| Crystal | Space group | Case | Functional | Result | measured |
|---|---|---|---|---|---|
| cristobalite-type BPO<sub>4</sub> | I-4 | - | PBEsol | min. optical phonon freq. at Γ (imag. as negative) 223.0 cm⁻¹; mean clamped-ion dielectric constant 2.634; orientationally averaged refractive index in the long-wavelength limit 1.623; optical birefringence (extraordinary minus ordinary) 0.006 | electronic permittivity 2.7 (tetragonal I-4, single crystal, in the basal plane, 300 K, FTIR reflectivity), refractive index 1.597 (high-cristobalite type, at 589 nm, mean index), size of the birefringence 0.0056 (at 589 nm) |
| α-NiS | P6<sub>3</sub>/mmc | biaxially strained by +2.4% in the (11-20) plane, cell otherwise fixed | PET-OMat-S (machine-learned potential) | min. optical phonon freq. at Γ (imag. as negative) 73.87 cm⁻¹ | - |
| Cd2SeTe | R3m | +3% biaxial strain in the (0001) plane, other dimensions held | Stillinger-Weber (force field) | min. optical phonon freq. at Γ (imag. as negative) 61.48 cm⁻¹ | - |
| K2NiF4-type Ba<sub>2</sub>ZrS<sub>4</sub> | - | -1% (001) biaxial strain | LDA | min. optical phonon freq. at Γ (imag. as negative) -89.99 cm⁻¹ | - |
| GeSe | - | 2D slab | PBEsol | min. optical phonon freq. at Γ (imag. as negative) 71.69 cm⁻¹ | - |
| CaIn<sub>2</sub> | Fd-3m | - | PET-OMat-S (machine-learned potential) | min. optical phonon freq. at Γ (imag. as negative) 30.62 cm⁻¹ | - |
| cubic SrTiO<sub>3</sub> | - | +2% [110] uniaxial strain | PBEsol | min. optical phonon freq. at Γ (imag. as negative) -138.0 cm⁻¹; mean clamped-ion dielectric constant 6.405 | unstrained SrTiO3 (perovskite, Pm-3m): electronic permittivity 5.2 |
| L10 TiAl | - | at 3 gigapascals | PET-OMAD-S (machine-learned potential) | min. optical phonon freq. at Γ (imag. as negative) 278.6 cm⁻¹ | - |